* Lu2ScAlO6 (space group C2/m), -1.5% uniaxial strain along [010]: PBEsol mean atomic volume 10.9 Å^3/atom
* C13H12N2O2 (space group P-1): r2SCAN+D3(BJ) mean atomic volume 9.2 Å^3/atom; vs measured: volume = 10.06 Å³/atom (298 K, diffraction)
* MnFe6Ge6 (space group P6/mmm), -2% uniaxial strain along [11-20]: r2SCAN mean atomic volume 13.4 Å^3/atom
* Rh2CoFe5 (space group I4/mmm), -0.75% biaxial strain parallel to (001): CHGNet 0.3.0 (machine-learned potential) mean atomic volume 12.6 Å^3/atom
* Sn2Pt (space group I4/mcm): r2SCAN mean atomic volume 21.2 Å^3/atom; vs measured: Sn2Pt (Fm-3m): volume = 22.25 Å³/atom (diffraction)
* HfMo6P4 (space group P-6m2): MACE-MPA-0 (machine-learned potential) mean atomic volume 14.5 Å^3/atom
* 1T-Gd2CCl2 (space group P-3m1): rVV10 mean atomic volume 22.8 Å^3/atom; vs measured: volume = 23.20 Å³/atom (diffraction)
* NiPt6Os (space group P4/mmm): PET-OMat-S (machine-learned potential) mean atomic volume 14.9 Å^3/atom
* Bi7SbS12 (space group Pm): PET-OMAD-S+D3(BJ) (machine-learned potential) mean atomic volume 22.8 Å^3/atom
* anti-CdI2-type CW2: PBEsol mean atomic volume 12.3 Å^3/atom
* ordered YGa0.5Al0.5N2 (space group C2/m), +0.5% strain applied along the [010] axis: HSE06 mean atomic volume 11.6 Å^3/atom
* NiAs-type NbS, P = 2.5 GPa: PET-MAD-S 1.6 (machine-learned potential) mean atomic volume 15.4 Å^3/atom; vs measured: NbS (P63/mmc) at ambient pressure: volume = 15.42 Å³/atom (diffraction)
* MgErIr4 (space group F-43m): SCAN+rVV10 mean atomic volume 16.2 Å^3/atom
* Mn2Rh3Ge (space group P-3m1): PBEsol mean atomic volume 13.5 Å^3/atom
* ZrAl2SrO6 (space group R32): MACE-MPA-0 (machine-learned potential) mean atomic volume 10.5 Å^3/atom
* AuNaCaGeS4 (space group C2): MACE-MPA-0 (machine-learned potential) mean atomic volume 24.4 Å^3/atom